Simulation summary

1. Sb2O5 (Fdd2), +2% biaxial strain in the (001) plane, other dimensions held: CAM-B3LYP+SOC calculated lowest direct band-gap energy E_dir 5.391 eV
2. InGe2NbO8 (I-4m2): HSE06 calculated lowest direct band-gap energy E_dir 4.685 eV
3. Al3CuP2Se2 (P-4m2), -1% biaxial strain in the (001) plane: M06-SX calculated lowest direct band-gap energy E_dir 2.150 eV
4. Cd2Pb4S3Se3 (C2/m), +1.5% uniaxial strain along [010]: HSE06 calculated lowest direct band-gap energy E_dir 1.094 eV, strain energy 1.245 meV atom⁻¹, longitudinal stress in uniaxial tension (+) or compression (−) 1.024 GPa
5. Mg4SSe3 (Pm-3m), +1.6% uniaxial strain along [110], other dimensions held: r2SCAN calculated lowest direct band-gap energy E_dir 2.450 eV
6. GaCu2BS4 (I-4), +1.5% uniaxial strain along [100]: PBEsol calculated lowest direct band-gap energy E_dir 1.769 eV
7. MoW3O12 (Pm), +1.6% biaxial strain in the (001) plane: SCAN0 calculated lowest direct band-gap energy E_dir 3.118 eV
8. Be3HgS2Se2 (Pmm2): PBE0 calculated lowest direct band-gap energy E_dir 3.200 eV
9. ZnPdY2O6 (R-3): MN12-SX calculated lowest direct band-gap energy E_dir 3.989 eV
10. Fr2NbSeCl5 (I4mm): revM06 calculated lowest direct band-gap energy E_dir 4.587 eV
11. B2ClBr5 (Pm), at 4 GPa: HSE06+D3 calculated lowest direct band-gap energy E_dir 4.732 eV
12. hafnon (HfSiO4), +2% biaxial strain in the (001) plane: DSH calculated lowest direct band-gap energy E_dir 8.853 eV
13. Ag2KPS4 (I-42m): HSE06 calculated lowest direct band-gap energy E_dir 3.060 eV
14. TiPt2S3Se3 (Cm), -1.5% biaxial strain in the (001) plane: HSE06+D3(BJ) calculated lowest direct band-gap energy E_dir 1.214 eV
15. defect chalcopyrite Ga2CdTe4 (I-4): SOGGA calculated lowest direct band-gap energy E_dir 1.085 eV
16. Cd2MgS3 (I-4m2), +1.5% uniaxial strain along [001]: vdW-DF-C09 calculated lowest direct band-gap energy E_dir 1.786 eV
17. cubic BAs (F-43m), +5.4% shear strain between [110] and [001]: HSE06 calculated lowest direct band-gap energy E_dir 3.356 eV [experimental value: unstrained BAs (zinc blende, F-43m): smallest direct gap = 4.12 eV (300 K, spectroscopic ellipsometry)]
18. HgCd4SeTe4 (R3m): HSE06 calculated lowest direct band-gap energy E_dir 0.770 eV
19. SiC (P3m1), +3% biaxial strain in the (11-20) plane, other dimensions held: GW (G₀W₀@HSE06) calculated lowest direct band-gap energy E_dir 4.098 eV [experimental value: unstrained SiC (3C, F-43m): smallest direct gap = 5.8 eV (X5v-X1c critical point transition, assigned with band calculation, reflectivity)]
20. Zn2CaAs2 (P-3m1): RS-DDH calculated lowest direct band-gap energy E_dir 0.975 eV
21. Zn4BeSSe4 (R3m): r2SCAN calculated lowest direct band-gap energy E_dir 2.218 eV
22. NH4At (Imm2), +2% biaxial strain in the (001) plane, other dimensions held: PBEsol0 calculated lowest direct band-gap energy E_dir 4.399 eV
23. SnBeLi2Se4 (I-4): HSE06 calculated lowest direct band-gap energy E_dir 2.821 eV
24. Cd3NCl2I (Pm): vdW-DF3-opt2 calculated lowest direct band-gap energy E_dir 0.764 eV
25. Pb3CdS3Se (R3m), on the lattice of MgPb3S3Se: HSE06 calculated lowest direct band-gap energy E_dir 1.090 eV
26. In3AlSe6 (R3): HSE06 calculated lowest direct band-gap energy E_dir 0.657 eV
27. AgCaSrSb (F-43m): evGW0@r²SCAN (remark: doubtful: the gap is so narrow that the bands may be crossed or inverted) calculated lowest direct band-gap energy E_dir 0.097 eV
28. ZnMg5Te6 (P-31m), +2% uniaxial strain along [0001], other dimensions held: HSE06 calculated lowest direct band-gap energy E_dir 0.623 eV, strain energy 3.136 meV atom⁻¹, longitudinal stress in uniaxial tension (+) or compression (−) 1.929 GPa
29. RuPSe (P2_1/c), +0.75% biaxial strain in the (001) plane: TASK calculated lowest direct band-gap energy E_dir 1.010 eV
30. IrCsTe2 (R-3m), +1.5% uniaxial strain along [0001]: DD-r²SCANH calculated lowest direct band-gap energy E_dir 1.681 eV
31. SrTe (P63/mmc), at 4.5 GPa: DD-r²SCANH calculated lowest direct band-gap energy E_dir 3.183 eV [experimental value: SrTe (Fm-3m) at ambient pressure: smallest direct gap = 3.6 eV (optical spectroscopy)]
32. defect chalcopyrite CdAl2Se4 (I-4): WC calculated lowest direct band-gap energy E_dir 2.005 eV [experimental value: band gap = 3.08 eV (13 K, optical energy gap)]